Calculated properties

When GdRu2 (P63/mmc) is calculated with rVV10, the formation energy from the elements is -0.3 eV/atom. In experiments on it, the formation enthalpy is -65.1 kJ/mol, or -0.2249 eV/atom (powder, direct synthesis calorimetry). When α-Mg3Bi2 (P-3m1) is calculated with DFT-PBE, the volume is 29 Å³/atom. When zinc-blende mercuric selenide is calculated with DFT-PBEsol, the unit-cell edge length a is 6.133 angstrom. In experiments on it, a = 6.085 Å (zincblende, 293 K). We ran HSEsol on B1 yttrium antimonide and found that its elastic stiffness c33 is 166 GPa, its elastic stiffness c44 is 28.2 GPa and its elastic stiffness c66 is 28.2 GPa. We ran vdW-DF2, Reuss's bound, as under hydrostatic pressure on alpha-BiBO (C2, no. 5) and found that its bulk modulus K is 30 GPa. Experimentally, it has a bulk modulus of 38 GPa (high-pressure powder XRD). When tetragonal Li2PbGeS4 (I-42m, no. 121) is calculated with DFT-HSE06, the calculated band-gap energy is 3.1 eV. Measurements on Li2PbGeS4 (I-42m) find a band gap of 2.41 eV. We ran r²SCAN, Reuss's bound, as under hydrostatic pressure on orthorhombic aluminum tungstate (Pbcn, no. 60) and found that its bulk modulus K is 52 GPa. When L21 Ru2VGe is calculated with rev-vdW-DF2, the V spin moment is 0.95 μB. When tetragonal EuIr2Si2 (I4/mmm, no. 139) is calculated with rev-vdW-DF2, the unit-cell edge length a is 4.102 angstrom and the c is 10.119 angstrom. When it is measured, a = 4.074, c = 10.108 Å (diffraction). When MoPt (Pmma) is calculated with OFR2, the formation energy from the elements is -0.4 eV/atom. When tetragonal MnNi (P4/mmm, no. 123) is calculated with DFT-PBE, the volume is 12 Å³/atom. In experiments on MnNi (P4/mmm), the volume is 11.89 Å³/atom (diffraction). We ran vdW-DF3-opt2 on rhombohedral vanadium trioxide and found that its shear modulus of a randomly oriented polycrystal is 117 GPa, its E (polycrystalline average) is 302 GPa, its ν (polycrystalline) is 0.294, its elastic stiffness c11 is 355 GPa, its elastic stiffness c12 is 154 GPa and its elastic stiffness c13 is 197 GPa. When it is measured, the shear modulus is 81.2 GPa (α-Al2O3 type (trigonal), single crystal, 298 K, Hill average, ultrasonic pulse), the Poisson's ratio is 0.294 (α-Al2O3 type (trigonal), single crystal, 298 K, Hill average, ultrasonic pulse), the C11 is 265 GPa (high-temperature metallic phase, 298 K), the C12 is 71 GPa (trigonal, single crystal, 293 K, ultrasonic) and the C13 is 150 GPa (high-temperature metallic phase, 273 K). When monoclinic K3CdB5O10 (P21/c, no. 14) is calculated with rVV10, the formation energy from the elements is -2.4 eV/atom. We ran HSE06+D3 on α-divanadium carbide and found that its formation energy from the elements is -0.6 eV/atom. Experimentally, V2C (phase not stated) has a formation enthalpy of -146 kJ/mol (298 K). When BN (F-43m) is calculated with PET-OMat, Reuss's bound at 300 K, on a structure that the potential relaxed and DFT didn't, the bulk modulus K is 356 GPa. Experimentally, it has a bulk modulus of 369 GPa (cubic). We ran DFT-PBEsol on α-molybdic oxide and found that its unit-cell edge length a is 15.549 angstrom, its lattice parameter b is 3.676 angstrom and its c is 3.868 angstrom. As measured, it has a = 3.962, b = 13.86, c = 3.697 Å (alpha, orthorhombic layered, powder, Pbnm setting, diffraction, on the paper's own axes). When SrIn2As2 (P63/mmc) is calculated with vdW-DF2, the formation energy from the elements is -0.7 eV/atom. When MgIn2S4 (Imma) is calculated with DFT-r2SCAN, the formation energy from the elements is -1.0 eV/atom. We ran vdW-DF-cx on rock-salt VN (Fm-3m) and found that its volume is 9 Å³/atom. Experiment gives it a volume of 8.77 Å³/atom (diffraction). We ran vdW-DF2 on cubic spinel cadmium indate and found that its formation energy from the elements is -1.6 eV/atom. When melilite-type Sr2CdGe2OS6 is calculated with HSEsol, the unit-cell edge length a is 9.574 angstrom and the c is 6.160 angstrom. When it is measured, a = 9.608 Å (tetragonal). When alpha-disodium tetraborate is calculated with DFT-r2SCAN, the volume is 11 Å³/atom. In experiments on Na2B4O7 (P-1), the volume is 11.34 Å³/atom (298 K, diffraction). We ran r²SCAN+D4 on orthorhombic CuSe3Br (Pmna, no. 53) and found that its shear modulus of a randomly oriented polycrystal is 12.4 GPa, its E (polycrystalline average) is 31.7 GPa, its ν (polycrystalline) is 0.276, its elastic stiffness c11 is 78.9 GPa, its elastic stiffness c12 is 12.9 GPa and its elastic stiffness c13 is 23.4 GPa. We ran revPBE+D3 on cubic BAs (F-43m) and found that its electronic dielectric constant is 9.68. We ran DFT-HSE06 on cubic strontium hexaboride (Pm-3m, no. 221) and found that its volume is 10 Å³/atom. When magnesium aluminum oxide spinel (at the r2SCAN geometry) is calculated with an optimally tuned hybrid, the calculated minimum direct band gap is 8.99 eV. When monoclinic boron carbide (Cm, no. 8) is calculated with PBE+D3 (remark: of the electrons alone, at long wavelengths), the optical index n is 2.65 and the refractive index anisotropy (Δn) is 0.0383. When B4C (R-3m) is measured, the refractive index is 3.19 (at 18500 nm). We ran vdW-DF3-opt2 on C14 TiCr2 and found that its bulk modulus K is 208 GPa. As measured, it has a bulk modulus of 159 GPa (C14). When monoclinic Na2CdGe2Se6 (Cc, no. 9) is calculated with LAK, the calculated minimum direct band gap is 2.04 eV. When monoclinic lanthanum vanadate (P21/c, no. 14) is calculated with r²SCAN0, the volume is 14 Å³/atom. Measurements on it find a volume of 13.91 Å³/atom (diffraction). When cotunnite-type lead dibromide is calculated with optB88-vdW, the unit-cell edge length a is 8.058 angstrom, the lattice parameter b is 4.766 angstrom and the c is 9.693 angstrom. In experiments on it, a = 8.059, b = 4.732, c = 9.54 Å (diffraction, on the paper's own axes). We ran DFT-PBEsol on tetragonal Hf2Au (I4/mmm, no. 139) and found that its formation energy from the elements is -0.5 eV/atom.